Crystal & Symmetry & System & Functional & Remark & Result & measured \\
\hline
MgTe3Zn2 & Imm2, no. 44 & - & LAK & - & hole mass (harmonic mean over directions) 0.311 m_e & - \\
Al2F8KRb & Cmmm, no. 65 & - & DFT (PBEsol) & doubtful & hole mass (harmonic mean over directions) 3.342 m_e & - \\
CdO4Zn3 & Amm2, no. 38 & (001)-plane biaxial strain: +1%, cell clamped out of plane & vdW-DF2 & - & hole mass (harmonic mean over directions) 0.245 m_e & - \\
Cs5NaSe3 & P-62m & - & DFT (PBE) & doubtful & hole mass (harmonic mean over directions) 0.925 m_e & - \\
Al2GaO6Y & R32, no. 155 & - & AM05 & doubtful & hole mass (harmonic mean over directions) 0.810 m_e & - \\
Al3As4Ga3P2 & P3m1, no. 156 & strained +3.38% in shear between [1-100] and [0001] & DFT (PBEsol) & - & hole mass (harmonic mean over directions) 0.204 m_e; energy relative to the unstrained cell 2.676 meV/atom; shear stress 1.156 GPa & - \\
Hf4N4OS & Cm, no. 8 & - & DFT (PBE) & - & hole mass (harmonic mean over directions) 2.815 m_e & - \\
Br6Cs2PbSn & Fm-3m, no. 225 & uniaxially strained by +1.6% along [001] & revTPSS & - & hole mass (harmonic mean over directions) 0.118 m_e & - \\
In4Ga4S3Se5 & P3m1 & +4.5% shear strain between [1-100] and [0001] & PBE+D3(BJ) & doubtful & hole mass (harmonic mean over directions) 0.330 m_e & - \\
Al3As2Sb & P3m1, no. 156 & - & PW91 & - & hole mass (harmonic mean over directions) 0.236 m_e & - \\
β-NaS & - & ε_biax = +3% in the (11-20) plane & DFT (PBE) & doubtful & hole mass (harmonic mean over directions) 0.915 m_e & - \\
rutile O2Ti & - & uniaxially strained by -0.8% along [001] & GFN1-xTB (tight binding) & - & hole mass (harmonic mean over directions) 0.872 m_e; energy relative to the unstrained cell 0.482 meV/atom; uniaxial stress, positive in tension -2.051 GPa & unstrained O2Ti (anatase, I41/amd): hole mass 0.8 m_e (298 K) \\
HfS3SeSn & P3m1, no. 156 & [1-100] axis strained by +2.4%, remaining dimensions unchanged & optB88-vdW & - & hole mass (harmonic mean over directions) 0.321 m_e & - \\
AuBr & I41/amd, no. 141 & under 6 GPa pressure & PBE+D3 & - & hole mass (harmonic mean over directions) 0.265 m_e & - \\
InN2Sc & Pmmm, no. 47 & - & revPBE & doubtful & hole mass (harmonic mean over directions) 0.554 m_e & - \\
Ba3O9Ti2Zr & P4/mmm, no. 123 & ε_biax = +3% in the (100) plane & r2SCAN meta-GGA & doubtful & hole mass (harmonic mean over directions) 1.343 m_e & - \\
BaO6SnSrZr & Pmmm, no. 47 & - & DFT-LDA & doubtful & hole mass (harmonic mean over directions) 1.108 m_e & - \\
AlN3Sc2 & C2/m, no. 12 & - & DFT (PBE) & - & hole mass (harmonic mean over directions) 0.405 m_e & - \\
lonsdaleite (C) & - & ε_biax = +1% in the (0001) plane & DFT (PBE) & - & hole mass (harmonic mean over directions) 0.458 m_e; energy relative to the unstrained cell 4.083 meV/atom; mean in-plane stress, positive in tension 12.26 GPa & unstrained C (diamond, Fd-3m): hole mass 0.75 m_e (298 K) \\
4H-CSi & - & - & LDA (VWN) & - & hole mass (harmonic mean over directions) 0.636 m_e & hole mass 1 m_e (4H, density-of-states) \\
Al2HgTe4 & I-4, no. 82 & under 2 GPa pressure & optB88-vdW & - & hole mass (harmonic mean over directions) 0.258 m_e & - \\
O7Pb3Zr2 & I4/mmm, no. 139 & - & WC & - & hole mass (harmonic mean over directions) 0.525 m_e & - \\
rock-salt CaO & Fm-3m, no. 225 & - & DFT (PBE) & - & hole mass (harmonic mean over directions) 0.848 m_e; shear modulus (Hill average) 74.17 GPa; Young's modulus (Hill average) 180.3 GPa; elastic constant C11 202.9 GPa; elastic constant C12 56.94 GPa & shear modulus 81.4 GPa (rock salt, 298 K, Hill average of single-crystal constants, ultrasonic pulse), Young's modulus 181 GPa (polycrystal, 273 K), C11 224 GPa (lime, single crystal, 298 K), C12 58.1 GPa (Brillouin scattering) \\
Ag2AlGaO4 & C2/m, no. 12 & - & rSCAN & - & hole mass (harmonic mean over directions) 1.135 m_e & - \\
GeNa2O3 & Cmc21, no. 36 & - & DFT-LDA & - & hole mass (harmonic mean over directions) 2.932 m_e & - \\
Sc2GaAl3N6 & Cm & -0.5% uniaxial strain along [100] & DFT (PBEsol) & - & hole mass (harmonic mean over directions) 0.543 m_e; energy relative to the unstrained cell 0.235 meV/atom; uniaxial stress, positive in tension -1.454 GPa & - \\
GaLaO4Sr & I4mm, no. 107 & ε_biax = +1.5% in the (110) plane & PBE+D3 & doubtful & hole mass (harmonic mean over directions) 1.277 m_e & - \\
AuF4K & I4/mcm, no. 140 & - & PBE+D3(BJ) & doubtful & hole mass (harmonic mean over directions) 3.303 m_e & - \\
Br3Cs3I3Lu & R3m, no. 160 & under 1 GPa pressure & DFT (PBEsol) & - & hole mass (harmonic mean over directions) 1.380 m_e & - \\
NaCrO2 & C2/m & +3% uniaxial strain along [001] & DFT (PBEsol) & - & hole mass (harmonic mean over directions) 2.362 m_e; largest spin moment on one atom 2.679 μB; energy relative to the unstrained cell 4.687 meV/atom; uniaxial stress, positive in tension 5.121 GPa & - \\
Ba3P4 & Fdd2, no. 43 & - & r2SCAN meta-GGA & - & hole mass (harmonic mean over directions) 0.863 m_e & - \\
CdO3Sn2 & C2/m, no. 12 & uniaxially strained by -1.2% along [010] & r2SCAN+D3(BJ)-ATM & - & hole mass (harmonic mean over directions) 1.663 m_e; energy relative to the unstrained cell 1.244 meV/atom; uniaxial stress, positive in tension -1.910 GPa & - \\